| Crystal | Space group | Case | Method | Work function [eV] | experiment |
|---|---|---|---|---|---|
| Ag4Cu3 | I4mm | (100) surface, 7.1 Å film | PBEsol | 4.4 | - |
| CaPdMnGe₂(100) surface | I4̄m2 | 8.3 Å thin film | MS0 | 4.0 | - |
| Ta8Sn | I4/mmm | (100) surface, 14.7 Å film | r²SCAN+SOC | 4.1 | - |
| Ge₃Si₂C(112̄0) surface | P3m1 | 7.4 Å thin film | PBEsol | 4.6 | - |
| IrSi(100) surface | P2₁/c | 4.2 Å thin film | r²SCAN+rVV10 | 5.3 | IrSi (Pnma): work function = 5.08 eV (photoemission in UHV) |
| Mg3Rh2NiIn3 | P-62m | (10-10) surface, 6.5 Å film | GAM | 4.0 | - |
| Rh3Sn4 | - | (100) film, about 12 Å thick, with Cu for the outermost Rh | r2SCAN | 4.4 | - |
| CoNi2Cu | R-3m | (11-20) surface, 6.2 Å film | HSE06 | 4.2 | - |